DFT results

Crystal  Symmetry  System  Method  Result  measured
GaVMn2  Fm-3m, No. 225  -  r2SCAN  volume 14 Å³ per atom  volume 14.15 Å³/atom (diffraction)
Ag3NbTe4  P-43m  neutral Ag vacancy  r2SCAN+rVV10  change of the net moment by a vacancy 0.00 μB  -
PtNi4Y  Cmmm, No. 65  -  r2SCAN  formation energy -0.5 eV per atom  -
Ag2InGaTe4  I-4  (110) surface  r2SCAN  adsorption energy of whole H2 in r2SCAN -0.06 eV  -
Al7La2  P-3m1, No. 164  (20-21) surface  r2SCAN  work function 3.7 eV  -
Na4NpSe5  I4/m  -  r2SCAN  shear modulus 16 GPa; Young's modulus 40 GPa  -
InLaCa  P6_3/mmc, No. 194  -  r2SCAN  density 5.05 g/cm³; energy above competing phases -59 meV/atom; cohesive energy 3.37 eV/atom; states at Fermi level 0.15 per eV per atom  -
Al2Ta3C  P4_132, No. 213  (110) surface  r2SCAN  adsorption energy of whole NH3 in r2SCAN -1.46 eV  -